At the r²SCAN+rVV10 level, LiPd₂Sb (space group Fm3̄m) shows a volume of 15.6 Å³/atom.

According to Boltzmann equation in r²SCAN+rVV10, Ag₂GaTe₃ (space group Cc) has a mean width of the phonons, as a share of their frequency, at 300 K by the Boltzmann equation in r2SCAN of 3.30 %.

According to HSE06, of the electrons alone, at long wavelengths, thortveitite-type magnesium pyrophosphate has a birefringence of 0.031 and a refractive index of 1.608. Experiment gives Mg2P2O7 (P21/c) a refractive index of 1.602.

According to r2SCAN, the (001) surface of NaMgAl3 (space group I-4m2) has a work function of 3.01 eV.

According to r2SCAN, Fe₇Ni₅ (space group P4/mmm) has a width of the hyperbolic range of photon energy of 0.00 eV, a chroma C* of 4, a lightness L* of 83, a redness a* of -2, a yellowness b* of 4 and a least plasma energy over polarisations of 6.01 eV.

At the G0W0@r²SCAN level, Ag₂AlBSe₄ (space group I4̄) shows a complexity factor of the electrons by G0W0 of 1, an electron mass by G0W0, in the lightest direction of 0.16 mₑ, an electron mass by G0W0, in the heaviest direction of 0.17 mₑ, an assured complexity factor of the electrons by G0W0 of 1 and an assured density-of-states mass of the electrons by G0W0 of 0.16 mₑ.

At the r2SCAN level, melilite-type Ca₂ZnGe₂O₇ shows a magnetic moment of 0.00 μB/atom.

At the r²SCAN+rVV10 level, Ba3Al3P5 (space group R-3c) shows a volume of 27.0 Å³/atom. In the lab, it shows a volume of 26.99 Å³/atom (200 K, diffraction).

At the r2SCAN level, ScMgIn (space group P63/mmc) shows a formation energy of -0.39 eV/atom.

At the r2SCAN level, Ni₃Pt₄Ga (space group I4/mmm) shows a formation energy of -0.29 eV/atom.

At the r2SCAN level, TmSbO₄ (space group P1̄) shows a density of 8.09 g/cm³ and an energy above competing phases of -93 meV/atom.

According to r2SCAN, the (11-20) surface of Ta5Al3C (space group P63/mcm) has a surface energy of 2.49 J/m2.

According to a fit to the RPA's screening (on r²SCAN's bands), Bi₂GeTe₄ (space group R3̄m) has an inverse range of the screening of 1.16 Å⁻¹.

According to PBEsol, Ba₄Nb₂₅O₄₀ (space group P2/m) (wavelength: 633, thickness: 10) has a yellowness b* of 8, a chroma C* of 9, a share of sunlight that a flat surface absorbs of 63 %, a transmittance of daylight through a film 10 nm thick of 38 %, a width of the hyperbolic range of photon energy of 0.00 eV and a contrast of the reflectance between polarisations at 633 nm of 16 points.

At the r2SCAN level, the (01-15) surface of Mg3CdS4 (space group R-3m) shows a surface energy of 0.58 J/m2.

At the r²SCAN+rVV10 level, Pr₂OS₂ (space group P2₁/c) shows a density of 5.49 g/cm³ and an energy above competing phases of 4 meV/atom.